DFT results

Crystal, Space group, System, experiment, Method, Remark, Result
RbYIn2Cl6, R3, -, -, DFT (LDA), -, calculated largest Eg near the Fermi energy 3.378 eV; calculated energy of the lowest unoccupied state relative to the highest occupied state 3.378 eV
SnGeTe2, C2, "Sb substituting for Sn (site 2 of 3), 1 in 9", -, DFT-HSE06, -, calculated largest Eg near the Fermi energy 0.340 eV; calculated energy of the lowest unoccupied state relative to the highest occupied state 0.000 eV
Sr3SiO5, P4/ncc, -, -, DD-RSH-CAM, -, calculated largest Eg near the Fermi energy 7.314 eV; calculated energy of the lowest unoccupied state relative to the highest occupied state 7.314 eV
orthorhombic SrSnO3, Pnma, "Cr substituting for Sn, 1 in 8", "undoped SrSnO3 (Pnma): optical gap 4.1 eV (roughly, an indirect gap, at an unstated temperature)", r2SCANh, doubtful, calculated largest Eg near the Fermi energy 2.005 eV
Ba3Tm2O5Cl2, I4/mmm, "neutral Ba vacancy (12-fold site), 24-atom cell", -, DFT-r2SCAN, -, calculated largest Eg near the Fermi energy 0.386 eV; calculated energy of the lowest unoccupied state relative to the highest occupied state 0.054 eV
CuSnAsS4, Imma, "neutral Sn-on-As antisite, 28-atom cell", -, r2SCAN+D3(BJ)-ATM, -, calculated largest Eg near the Fermi energy 0.238 eV; calculated energy of the lowest unoccupied state relative to the highest occupied state 0.000 eV
SrP2, P21/c, "Sb_P center (site 2 of 3), 1/24 substitution", undoped SrP2 (P21/c): band gap 1.3 eV (UV-vis spectroscopy), DD-r2SCANH, -, calculated largest Eg near the Fermi energy 1.557 eV; calculated energy of the lowest unoccupied state relative to the highest occupied state 1.557 eV
MnKSbCl6, P312, "neutral K_i center, 27 atoms/cell", -, DFT-PBEsol, -, calculated largest Eg near the Fermi energy 1.548 eV; calculated energy of the lowest unoccupied state relative to the highest occupied state 0.448 eV
In2Al2As3Sb, Pmm2, -, -, optB88-vdW, -, calculated largest Eg near the Fermi energy 0.237 eV; calculated energy of the lowest unoccupied state relative to the highest occupied state 0.237 eV
orthorhombic AgCNS, Pnnm, "Co_Ag center, 1/8 substitution", "AgCNS (C2/c): band gap 3.4 eV (powder, nanostructure, diffuse reflectance)", TPSSh, -, calculated largest Eg near the Fermi energy 2.081 eV; calculated energy of the lowest unoccupied state relative to the highest occupied state 2.081 eV; net spin magnetic moment per cell 2 μB; largest on-site spin moment 1.849 μB
OsBa2HO6, Cm, -, -, HSEsol, not the ground state; doubtful, calculated largest Eg near the Fermi energy 1.308 eV
Sr3Al2P4, C2/c, -, -, DFT-HSE06, -, calculated largest Eg near the Fermi energy 1.974 eV; calculated energy of the lowest unoccupied state relative to the highest occupied state 1.974 eV
HfTiGe2O8, Cm, "neutral Ge vacancy (site 1 of 2), 36-atom cell", -, DFT-HSE06, -, calculated largest Eg near the Fermi energy 2.274 eV; calculated energy of the lowest unoccupied state relative to the highest occupied state 2.274 eV; net spin magnetic moment per cell 4 μB; largest on-site spin moment 1.497 μB
Al4GaIn3As8, Pm, "neutral v_Al center (site 1 of 4), 32 atoms/cell", -, DFT-HSE06, "doubtful: the moment doesn't fit the electron count, so bands are partly filled on this k-mesh", calculated largest Eg near the Fermi energy 0.767 eV; calculated energy of the lowest unoccupied state relative to the highest occupied state 0.000 eV; net spin magnetic moment per cell 1.5 μB; largest on-site spin moment 0.339 μB
RuMo2Te4, P1, -, -, DFT-HSE06, -, calculated largest Eg near the Fermi energy 0.637 eV; calculated energy of the lowest unoccupied state relative to the highest occupied state 0.637 eV
TaInMn2O6, R3, "neutral Ta_In center, 40 atoms/cell", -, DFT-PBEsol, -, calculated largest Eg near the Fermi energy 0.977 eV; calculated energy of the lowest unoccupied state relative to the highest occupied state 0.000 eV